Computed values

In experiments on Rb2In2(Te4O10)(TeO3)2 (P-1), the volume is 17.27 Å³/atom (298 K, diffraction).
Q: What does optB88-vdW give for Rb₂In₂(Te₄O₁₀)(TeO₃)₂ in P-1?
A: The volume is 17.5 Å³ per atom.

In experiments on MgIn2S4 (Fd-3m), the volume is 21.80 Å³/atom (diffraction).
Task: estimate the r²SCAN+D4 result for inverse spinel magnesium indium sulfide in Imma.
Answer: volume 22.0 Å³ per atom

Measurements on Cs2MgGe3Se8 (P212121) find a volume of 30.95 Å³/atom (293 K, diffraction).
Task: estimate the B3LYP result for Cs2MgGe3Se8 in P212121 (remark: it relaxed far from the starting structure).
Answer: volume 37.9 Å³ per atom

In experiments on Cu2MnIn (Fm-3m), the volume is 14.80 Å³/atom (diffraction).
Task: estimate the HSE06+D3 result for Cu₂MnIn in Fm-3m.
Answer: volume 14.5 Å³ per atom

In experiments on CuMnO2 (C2/m), the volume is 11.38 Å³/atom (diffraction).
Task: estimate the r²SCANh result for CuMnO2 in C2/m.
Answer: volume 11.4 Å³ per atom

Experiment gives NdVO4 (I41/amd) a volume of 14.39 Å³/atom (diffraction).
Q: What does HSE06+D3 give for NdVO₄ (neodymium vanadate) in I4₁/amd?
A: The volume is 14.2 Å³ per atom.

In experiments on Gd(NO3)(OH)2 (P21), the volume is 10.11 Å³/atom (296 K, diffraction).
Q: What does r²SCAN0 give for Gd(NO₃)(OH)₂ in P2₁?
A: The volume is 10.0 Å³ per atom.

Experimentally, Sn2S3 (Pnma) has a volume of 23.28 Å³/atom (diffraction).
Task: estimate the r²SCAN+rVV10 result for ottemannite Sn2S3 in Pnma.
Answer: volume 23.8 Å³ per atom

Experiment gives Rh (Fm-3m) a volume of 13.75 Å³/atom (diffraction).
Q: What does PBE0 give for Rh in Fm-3m?
A: The volume is 13.5 Å³ per atom.

Experiment gives KV4O10 (Cmcm) a volume of 13.26 Å³/atom (diffraction).
Task: estimate the BLYP result for KV₄O₁₀ in Cmcm (remark: it relaxed far from the starting structure).
Answer: volume 21.1 Å³ per atom

Experimentally, Ag2SO4 (Fddd) has a volume of 13.40 Å³/atom (diffraction).
Q: What does revTPSS give for orthorhombic Ag2SO4 in Fddd?
A: The volume is 13.8 Å³ per atom.

When TaCl3 (Fd-3m) is measured, the volume is 41.17 Å³/atom (diffraction).
Q: What does r²SCAN+rVV10 give for TaCl3 in C2/m?
A: The volume is 23.0 Å³ per atom.

In experiments on KCoF3 (Pm-3m), the volume is 13.49 Å³/atom (diffraction).
Task: estimate the r²SCAN0 result for perovskite potassium cobalt fluoride in Pm-3m.
Answer: volume 13.2 Å³ per atom

Q: What does PET-OMat (a learned potential that was trained on PBE), at its own relaxed structure and not DFT's give for YAl₂ (yttrium dialuminide) in Fd-3m?
A: The volume is 20.4 Å³ per atom.

Measurements on WOCl4 (I4) find a volume of 23.94 Å³/atom (diffraction).
Task: estimate the DFT-PBE result for WOCl₄ (tungsten oxytetrachloride) in I4.
Answer: volume 31.0 Å³ per atom

In experiments on RuP4 (P-1), the volume is 15.44 Å³/atom (diffraction).
Task: estimate the hybrid DFT (HSE06) result for β-RuP4 in P-1.
Answer: volume 15.4 Å³ per atom

Experimentally, PbTe (Fm-3m) has a volume of 33.60 Å³/atom (diffraction).
Q: What does r²SCANh give for rock-salt lead telluride?
A: The volume is 34.7 Å³ per atom.

In experiments on Ce3Al (P63/mmc), the volume is 29.27 Å³/atom (diffraction).
Task: estimate the HSE06+D3 result for alpha-Ce₃Al.
Answer: volume 27.5 Å³ per atom

In the lab, Cs2AgVS4 (Fddd) shows a volume of 30.87 Å³/atom (diffraction).
Q: What does rVV10 give for Cs₂AgVS₄ in Fddd?
A: The volume is 30.7 Å³ per atom.

Task: estimate the PBE0 result for Cs2TlAgBr6 in Fm-3m.
Answer: volume 35.3 Å³ per atom

Measurements on NaV2O5 (Pmmn) find a volume of 12.12 Å³/atom (diffraction).
Q: What does HSEsol give for alpha′-NaV₂O₅?
A: The volume is 12.0 Å³ per atom.

Measurements on SrAl2O4 (P21) find a volume of 13.71 Å³/atom (diffraction).
Q: What does AM05 give for monoclinic strontium aluminate?
A: The volume is 13.8 Å³ per atom.

In experiments on Sr2YbNbO6 (P21/c), the volume is 13.83 Å³/atom (295 K, diffraction).
Q: What does r²SCAN0 give for double perovskite Sr₂YbNbO₆?
A: The volume is 13.7 Å³ per atom.

Measurements on TiF3 (R-3c) find a volume of 14.53 Å³/atom (diffraction).
Q: What does MS2 give for rhombohedral titanium trifluoride in R-3c?
A: The volume is 15.0 Å³ per atom.

Measurements on Be3Al2Si6O18 (P6/mcc) find a volume of 11.63 Å³/atom (diffraction).
Q: What does LAK give for Be₃Al₂Si₆O₁₈ (beryllium aluminum silicate) in P6/mcc?
A: The volume is 11.7 Å³ per atom.

Task: estimate the PBE0 result for cubic vacancy-ordered double perovskite rubidium hexaiodotellurate.
Answer: volume 45.8 Å³ per atom

As measured, YAu (Pm-3m) has a volume of 22.54 Å³/atom (diffraction).
Task: estimate the r²SCAN0 result for B2 YAu.
Answer: volume 22.9 Å³ per atom

As measured, IrS2 (Pnma) has a volume of 16.54 Å³/atom (diffraction).
Q: What does HSE06+D3 give for IrS₂ (iridium disulfide) in Pnma?
A: The volume is 16.0 Å³ per atom.

Measurements on NiCl2 (R-3m) find a volume of 20.31 Å³/atom (diffraction).
Q: What does revTPSS give for CdCl2-type nickel chloride (remark: it relaxed far from the starting structure)?
A: The volume is 25.0 Å³ per atom.

Measurements on Rb2O (Fm-3m) find a volume of 25.52 Å³/atom (diffraction).
Q: What does vdW-DF3-opt2 give for antifluorite rubidium oxide?
A: The volume is 25.3 Å³ per atom.

Q: What does r²SCAN0 give for antigorite (Mg₄₈Si₃₄O₈₅(OH)₆₂)?
A: The volume is 9.9 Å³ per atom.

Experiment gives NbN (Fm-3m) a volume of 10.50 Å³/atom (diffraction).
Task: estimate the B3LYP result for cubic niobium nitride.
Answer: volume 10.9 Å³ per atom